DFT results

Formula, Symmetry, System, Functional, Remark, Volume [Å³/atom], experiment
TiV₆Mn₂, "C2/m, #12", -, PBEsol, -, 12.5, -
hexagonal close-packed argon, -, -, rVV10, -, 34.1, -
bismuth, "Pnma, #62", -, LDA, -, 32.6, Bi (R-3m): volume 35.38 Å³/atom (diffraction)
BaZn₂Si, "Pmmn, #59", -, BEEF-vdW, -, 23.2, -
CaTl₂I₄, "C2/m, #12", -, PET-MAD-S 1.6 (machine-learned potential), -, 42.2, -
ordered Mg₀.₅Zn₀.₅O, "R3̄m, #166", -, MACE-MPA-0 (machine-learned potential), -, 9.9, -
CsSbTe₂, "R3m, #160", -, vdW-DF2, -, 44.8, -
Pd₃Cu₂In₂, "R3̄m, #166", +0.5% (0001) biaxial strain, r2SCAN, -, 15.9, -
Y4Bi2Se9, P-1, -, rev-vdW-DF2, -, 28.6, -
carbon disulfide, "Pa3̄, #205", at p = 1.5 GPa, HSE06+D3(BJ), -, 22.8, -
Ca4Zr3O10, I4/mmm, -, PBEsol, -, 13.9, -
Zn₂Zr₃O₈, "C2/m, #12", -, PBEsol, -, 12.7, -
BaLuCuFeO₅, "P4mm, #99", +1.5% uniaxial deformation along [110], MACE-MPA-0 (machine-learned potential), not the ground state, 13.6, unstrained BaLuCuFeO5 (P4mm): volume 12.58 Å³/atom (diffraction)
CaPb2, R-3m, -, PET-MAD-S 1.6 (machine-learned potential), -, 34.3, -
CoCuNi4Al8, P2/m, -, r2SCAN, -, 13.0, -
Nb₂Os₃Co, "R3̄m, #166", -, r2SCAN, -, 15.0, -